DFT results

At the PET-OMat-S (machine-learned potential) level, T2-MgAl2C2 [P-3m1] (-1% uniaxial strain along [11-20]) shows an energy relative to the unstrained cell of 0.764 meV/atom and a uniaxial stress, positive in tension of -2.239 GPa.
According to DFT-PBEsol, cubic YPb₃ intermetallic [Pm3̄m] has a shear modulus (Hill average) of 12.83 GPa, a Young's modulus (Hill average) of 35.79 GPa, an elastic constant C11 of 63.63 GPa, an elastic constant C12 of 53.03 GPa, an elastic constant C44 of 22.85 GPa and a Poisson's ratio (Hill average) of 0.395.
At the DFT-r2SCAN level, GaScInN3 [I4mm] (remark: doubtful) shows a hole mass (harmonic mean over directions) of 0.590 m_e.
According to GW (G0W0@PBE), rocksalt calcium oxide [Fm3̄m] (at 8 gigapascals) has a theoretical band gap of 5.90 eV. Experimentally, CaO (Fm-3m) at ambient pressure has an optical gap of 6.9 eV (at an unstated temperature).